Computed values

rVV10 gives hexagonal GaMnPt a spin moment per Mn atom of 3.57 Bohr magnetons. Experimentally, AsRb3S11Ta2 (Cc) has a volume of 25.67 Å³/atom (100 K, diffraction). RPBE gives AsRb3S11Ta2 (Cc) (remark: it relaxed far from the starting structure) a volume per atom of 33.2 Å3/atom.